Within r2SCAN, Ag3Mg2Sr (P6/mmm) is found to have a formation energy from the elements of -0.2 eV atom⁻¹.
Within r2SCAN, Mg2AgAu (P4/mmm) is found to have a formation energy from the elements of -0.4 eV atom⁻¹.
AgZr2ScN (P4/mmm) was studied in r2SCAN, where its formation energy from the elements equals -0.9 eV atom⁻¹.
KH2Cl3 (C2/c) was studied in r2SCAN, where its formation energy from the elements equals -1.1 eV atom⁻¹.
Within r²SCAN+rVV10, Cs3Y3NpSe8 (R-3m) is found to have a formation energy from the elements of -2.0 eV atom⁻¹.
Within r2SCAN, CrMo5Nb6 (Immm) is found to have a formation energy from the elements of -0.1 eV atom⁻¹.
Zr3CeBa4O12 (Im-3m) was studied in r2SCAN, where its formation energy from the elements equals -3.5 eV atom⁻¹.
Within r²SCAN+rVV10, Y4SiSe2 (Cmcm) is found to have a formation energy from the elements of -1.4 eV atom⁻¹.
Within r²SCAN+rVV10, InAg4Y3S8 (R-3m) is found to have a formation energy from the elements of -1.3 eV atom⁻¹.
CrPSe2S2 (C2/m) was studied in r²SCAN+rVV10, where its formation energy from the elements equals -0.5 eV atom⁻¹.
Au3HfSc2 (Cmmm) was studied in r2SCAN, where its formation energy from the elements equals -0.7 eV atom⁻¹.
UCuKTe3 (Cmcm) was studied in r²SCAN+rVV10, where its formation energy from the elements equals -0.9 eV atom⁻¹.
Within r²SCAN+U, Cr2CaO4 spinel is found to have a formation energy from the elements of -2.6 eV atom⁻¹. In the lab, Cr2CaO4 (Pnma) shows a formation enthalpy of -1830 kJ/mol (298 K, thermochemical tables).
Within r2SCAN, GaIr2Y3 (P4/mmm) is found to have a formation energy from the elements of -0.8 eV atom⁻¹.
Within r²SCAN+rVV10, Ba2PdP2 (C2/m) is found to have a formation energy from the elements of -1.1 eV atom⁻¹.
Ca3SiO4Cl2 (P21/c) was studied in r2SCAN, where its formation energy from the elements equals -3.2 eV atom⁻¹.
cubic K3Bi (Fm-3m) was studied in r²SCAN+rVV10, where its formation energy from the elements equals -0.5 eV atom⁻¹. As measured, K3Bi (P63/mmc) has a formation enthalpy of -0.5869 eV/atom.
Within r2SCAN, HfTi2Ni3PdAs4 (Pm) is found to have a formation energy from the elements of -0.8 eV atom⁻¹.
Within r2SCAN, Np3CeNa4S8 (R-3m) is found to have a formation energy from the elements of -2.0 eV atom⁻¹.
Within r2SCAN, Ir4CaAs12 (Im-3) is found to have a formation energy from the elements of -0.5 eV atom⁻¹.
KS2O3 (Cc) was studied in r2SCAN, where its formation energy from the elements equals -1.5 eV atom⁻¹. Experimentally, KS2O3 (Cc) has a formation enthalpy of -422 kcal/mol for K2S4O6 (monoclinic).
TiSrBaO4 (I4mm) was studied in r2SCAN, where its formation energy from the elements equals -3.3 eV atom⁻¹. Measurements on TiSrBaO4 (phase not stated) find a formation enthalpy of -2276.1 kJ/mol.
IrRhCe2 (P21/m) was studied in r2SCAN, where its formation energy from the elements equals -0.8 eV atom⁻¹.
Within r²SCAN+rVV10, Fr4HfS4 (I-42m) is found to have a formation energy from the elements of -1.5 eV atom⁻¹.